Computed values

Task: estimate the hybrid DFT (HSE06) result for CdS3SeZn3 (Cm).
Answer: mean atomic volume 22.1 Å3/atom

Task: estimate the DFT-PBEsol result for AgLa5Pb3 (P63/mcm).
Answer: mean atomic volume 31.0 Å3/atom

Task: estimate the PET-MAD-S 1.6 (machine-learned potential) result for Pd7SnPb7 (Pm).
Answer: mean atomic volume 22.0 Å3/atom

Task: estimate the WC result for Au3In (Fm-3m).
Answer: mean atomic volume 18.3 Å3/atom
In experiments on Au3In (Pmmn), the volume is 17.98 Å³/atom (diffraction).

Task: estimate the DFT (r2SCAN) result for Co2Pd2Ni5 (C2/m).
Answer: mean atomic volume 11.7 Å3/atom

Task: estimate the EAM (force field) result for Cu2Ni3Ti (Imm2).
Answer: mean atomic volume 12.6 Å3/atom

Q: What does DFT-PBEsol give for BaPb6Pt2Sr (Amm2)?
A: The mean atomic volume is 29.0 Å3/atom.

Q: What does DFT-PBEsol give for Al2Sc3Zn (P4/mmm)?
A: The mean atomic volume is 18.5 Å3/atom.

Q: What does r2SCAN+D3(BJ)-ATM give for CaZnSn (F-43m)?
A: The mean atomic volume is 24.2 Å3/atom.
In the lab, CaZnSn (P63mc) shows a volume of 23.86 Å³/atom (diffraction).

Q: What does Stillinger-Weber (force field) give for Se2Te3Zn5 (C2)?
A: The mean atomic volume is 26.1 Å3/atom.

Task: estimate the DFT (r2SCAN) result for Cu2ZnGeSe3Te (Cm).
Answer: mean atomic volume 23.1 Å3/atom

Task: estimate the hybrid DFT (HSE06) result for Ag3CuGa8V2Zr2 (Fmm2) (remark: doubtful: the cells may be in different spin or electronic states, so their differences needn't come from the stated change).
Answer: mean atomic volume 16.9 Å3/atom